DFT results

Sc4Ta2C5 (P2/m) was studied in r2SCAN meta-GGA, where its volume equals 13 Å^3/atom.
monoclinic Cd₁₁Zn₄AlPTe₁₅ (Cm) was studied in HSEsol, where its volume equals 31 Å^3/atom.
Within r2SCAN meta-GGA, CsSc10Te12 (P2/m) is found to have a volume of 30 Å^3/atom.
Within SCAN, cubic YPaO₄ (Fd3̄m) is found to have a volume of 13 Å^3/atom.
Within r2SCAN meta-GGA, cubic MgZr₆Ga (Fm3̄m) is found to have a volume of 21 Å^3/atom.
rhombohedral Be₄WN₄ (R3m) was studied in r2SCAN meta-GGA, where its volume equals 8 Å^3/atom.
Within r2SCAN+U, rhombohedral silver vanadium trioxide (R3m) is found to have a volume of 11 Å^3/atom. Measurements on AgVO3 (C2/c) find a volume of 14.08 Å³/atom (diffraction).
Within r2SCAN+rVV10, cubic In₃AlP₄ (P4̄3m) is found to have a volume of 24 Å^3/atom.